Calculated properties

Cs2Al2P2S (space group C2/m), -1% biaxial strain in the (001) plane
functional: PBEsol
remark: without LO-TO splitting
ω_max(Γ): 444 1/cm

Sc3Ru2Al (space group P4/mmm)
functional: HSE06
lowest ω_opt(Γ) (< 0 if imaginary): 117.0 1/cm

trigonal NaKTeBr6 (space group P312, No. 149)
functional: r2SCAN
volume: 36.6 Å3/atom

Na2SnZrSe4 (space group P2/m)
functional: OFR2
formation energy: -1.15 eV per atom

monoclinic In2AsSb (space group C2/m, No. 12)
functional: HISS
density of states within about 0.4 eV of the Fermi energy: 0.385 states/eV per atom

trigonal ScY3C2Se2 (space group P3m1, No. 156)
functional: PBEsol
second-order elastic constant C33: 222.4 GPa
second-order elastic constant C44: 78.48 GPa
Poisson's ratio (Voigt–Reuss–Hill average): 0.227
aggregate compressional wave velocity VP: 6.131 km/s
transverse wave speed cT in a polycrystalline solid: 3.646 km/s
θD^el: 452.7 K

monoclinic YInSc2N4 (space group C2/m, No. 12)
functional: PBEsol
remark: doubtful
static k value: 49.5

2H-SnS2 (space group P-3m1, No. 164), shear strain of +0.75% between the [0001] and [11-20] directions
functional: rVV10
calculated min. direct gap: 1.155 eV
lab value: unstrained SnS2 (CdI2 type, P-3m1): smallest direct gap = 2.88 eV (single crystal, forbidden direct transitions, optical absorption)

RaInO6I (space group P312)
functional: PBEsol
volume: 16.7 Å3/atom

orthorhombic PdY (space group Cmcm, No. 63)
functional: PBEsol
density of states within about 0.2 eV of the Fermi energy: 0.664 states/eV per atom
mean Fermi velocity ⟨vF⟩: 4.817 10⁵ m/s

tetragonal Al3AgCo2 (space group P4/mmm, No. 123)
functional: HSE12
density of states within about 0.2 eV of the Fermi energy: 0.259 states/eV per atom

CaScAu2Pb2 (space group P-3m1)
functional: PBEsol
remark: doubtful: it relaxed to a cell whose proportions differ from the given one's by over 8%
K0: 59 GPa

trigonal AlAgSe2 (space group P3m1, No. 156), ε_biax = -1.5% in the (0001) plane, all other strains zero
functional: HSE06
calculated Eg: 1.90 eV
lab value: unstrained AlAgSe2 (I-42d): band gap = 2.55 eV

tetragonal PbHgCuLiTe4 (space group I-4, No. 82)
functional: PET-MAD-S 1.6 (machine-learned potential)
K0: 33 GPa

trigonal SnSiC (space group P-3m1, No. 164)
functional: r2SCAN
calculated Eg: 0.00 eV

trigonal HgAcO6I (space group P312, No. 149)
functional: PBEsol
electron band mass: 0.43 m0

Ta2CN (space group P3m1), -3% biaxial strain in the (0001) plane
functional: r2SCAN
lowest ω_opt(Γ) (< 0 if imaginary): 75.55 1/cm

trigonal HgMgTe2 (space group P3m1, No. 156), at a pressure of 4 GPa
functional: r2SCAN
lowest ω_opt(Γ) (< 0 if imaginary): 16.62 1/cm

hexagonal GaScAl (space group P63/mmc, No. 194)
functional: r2SCAN
formation energy: -0.39 eV per atom

triclinic In2Zn2Ag2Se3S3 (space group P1, No. 1)
functional: SevenNet-0+D3(BJ) (machine-learned potential)
VRH shear modulus G: 12.58 GPa
E_VRH: 35.09 GPa
highest phonon frequency at q = 0 for the cell used in the calculation: 302.3 1/cm
excess enthalpy over a mechanical mixture of Cm AgZnInS3 and Cm AgZnInSe3: 3.367 meV/atom
Poisson's ratio (Voigt–Reuss–Hill average): 0.395
aggregate compressional wave velocity VP: 3.735 km/s

YNi2GeP (space group I4mm)
functional: LDA
formation energy: -0.99 eV per atom

cubic VHf3C4 (space group Pm-3m, No. 221)
functional: LAK
formation energy: -0.81 eV per atom

tetragonal Al3NP2 (space group P-4m2, No. 115), uniaxial strain ε = -1.5% along [001]
functional: r2SCAN
average transverse strain: 0.488 %

hexagonal InHf4MgN2 (space group P-6m2, No. 187)
functional: MS-B86bl
density of states within about 0.2 eV of the Fermi energy: 0.405 states/eV per atom